Q: What does GW (G0W0 from PBE) give for orthorhombic Ga3PSb2 (Imm2, #44) ((010) plane strained biaxially by -2.4%)?
A: The theoretical band gap is 0.78 eV.

Task: estimate the r²SCAN result for monoclinic TiSiSb2O (Cm, #8).
Answer: density of electronic states g(E) within roughly 0.4 eV on either side of the Fermi level 0.344 states/eV per atom

Q: What does PET-MAD-S 1.6 (machine-learned potential) give for C54 TiGe2 (Fddd)?
A: The V/N is 15.9 A^3/atom.
When it is measured, the volume is 15.97 Å³/atom (diffraction).

Task: estimate the PBE result for orthorhombic CaFeSn2O6 (Amm2, #38) (8 GPa).
Answer: density of electronic states g(E) within roughly 0.2 eV on either side of the Fermi level 0.434 states/eV per atom, spin polarization near E_F -98.37 % and maximum local spin moment 3.536 μB

Q: What does PET-MAD-S 1.6 (machine-learned potential) give for monoclinic LiVO3 (C2/c) (-3% uniaxial strain along [001])?
A: The energy difference ΔE with respect to the unstrained lattice is 2.653 meV per atom and the σ_uniaxial (tensile > 0) is -2.405 GPa.

Task: estimate the SevenNet-0 (machine-learned potential) result for monoclinic PtNi3SiGe3 (Pm, #6).
Answer: V/N 14.1 A^3/atom

Q: What does PBE give for orthorhombic Mg10ZnAs (Amm2, #38)?
A: The theoretical band gap is 0.00 eV.

Q: What does r²SCAN give for Hf4CN3 (Cmmm) (+3% biaxial strain in the (100) plane, other dimensions held)?
A: The density of electronic states g(E) within roughly 0.2 eV on either side of the Fermi level is 0.258 states/eV per atom, the energy difference ΔE with respect to the unstrained lattice is 41.01 meV per atom and the mean in-plane stress σ_∥ (positive = tensile) is 17.57 GPa.

Q: What does rev-vdW-DF2 give for tetragonal MgPbO2 (P4mm, #99)?
A: The cell parameter a is 3.985 Å, the c-axis length is 13.36 Å, the density is 6.190 g/cm^3 and the mean distance to the closest neighbouring atom is 2.144 Å.

Q: What does PBE give for an isolated sheet of MgSn2O3 (remark: doubtful)?
A: The harmonic mean of the directional hole effective masses is 7.130 m_e.

Q: What does PBEsol give for orthorhombic Pb3HfNb2O9 (Cmmm, #65) ((001) plane strained biaxially by +2.4%)?
A: The density of electronic states g(E) within roughly 0.4 eV on either side of the Fermi level is 0.315 states/eV per atom and the mean in-plane stress σ_∥ (positive = tensile) is 8.176 GPa.

Q: What does HSE06 give for an isolated sheet of Bi2SeTe2 (remark: doubtful)?
A: The IP is 6.32 eV.